First-principles data

When rock-salt AgBr (space group Fm-3m, #225) is calculated with MS2, the lattice constant a is 5.756 Å. Experiment gives it a = 5.77 Å (fcc).
We ran PBE0 on rhombohedral TaAgO3 (space group R3c, #161) and found that its lattice constant a is 5.532 Å and its lattice constant c is 13.760 Å. In the lab, it shows a = 5.528, c = 13.716 Å (diffraction).
When red bronze Mo3KO9 (space group C2/m, #12) is calculated with r2SCAN+rVV10, the lattice constant a is 14.118 Å, the lattice constant b is 7.659 Å, the lattice constant c is 6.361 Å and the cell angle β is 92.35 degrees.
When SbSeI (space group Pnma, #62) is calculated with PBE, the lattice constant a is 9.070 Å, the lattice constant b is 4.182 Å and the lattice constant c is 11.431 Å. Experiment gives it a = 8.708, b = 4.131, c = 10.422 Å (on the paper's own axes).
We ran B3LYP on half-Heusler CoTiSb (space group F-43m, #216) and found that its lattice constant a is 5.892 Å. As measured, CoTiSb (F-43m) has a = 5.882 Å (half-Heusler, MgAgAs type, ceramic, 300 K, X-ray powder diffraction with Ge standard).
We ran r²SCAN on KNbO3 (space group Pm-3m) and found that its lattice constant a is 3.996 Å. Experiment gives it a = 4.02 Å (E2_1 (perovskite type), listed as cubic, diffraction).
We ran rev-vdW-DF2 on rock-salt MgO and found that its lattice constant a is 4.231 Å. In the lab, MgO (Fm-3m) shows a = 4.211 Å (periclase, powder, from sulfate calcined at 1200-1500 C, 30 nm crystallites).
When HgIn2Se4 (space group I-4) is calculated with PBE, the lattice constant a is 6.013 Å and the lattice constant c is 11.803 Å. When it is measured, a = 5.764, c = 11.8 Å.